Task: estimate the PET-OMat-S (machine-learned potential) result for TiCrN2 (No. 164).
Answer: bulk modulus K 226 GPa

Q: What does MACE-MPA-0 (machine-learned potential) give for CdSnGe2O7 (No. 5)?
A: The bulk modulus K is 123 GPa.

Task: estimate the MACE-MPA-0 (machine-learned potential) result for rutile SnO2 (No. 136).
Answer: bulk modulus K 174 GPa
In the lab, SnO2 (P42/mnm) shows a bulk modulus of 211.73 GPa (rutile, 298 K, isothermal, Hill average from single-crystal constants, ultrasonic pulse).

Task: estimate the PET-OMAD-S (machine-learned potential) result for YSc3GaN5 (Cm).
Answer: bulk modulus K 175 GPa

Q: What does PET-OMat-S+D3(BJ) (machine-learned potential) give for zinc-blende GaSb (F-43m) (at 4 GPa)?
A: The bulk modulus K is 67 GPa.
Measurements on GaSb (F-43m) at ambient pressure find a bulk modulus of 57 GPa.

Task: estimate the PET-OMat-S (machine-learned potential) result for Ta2NbC3 (No. 174).
Answer: bulk modulus K 251 GPa

Q: What does PET-OMat-S (machine-learned potential) give for Sc4Se3S (No. 221)?
A: The bulk modulus K is 82 GPa.

Task: estimate the PET-OMAD-S (machine-learned potential) result for PdCu7 (No. 25).
Answer: bulk modulus K 159 GPa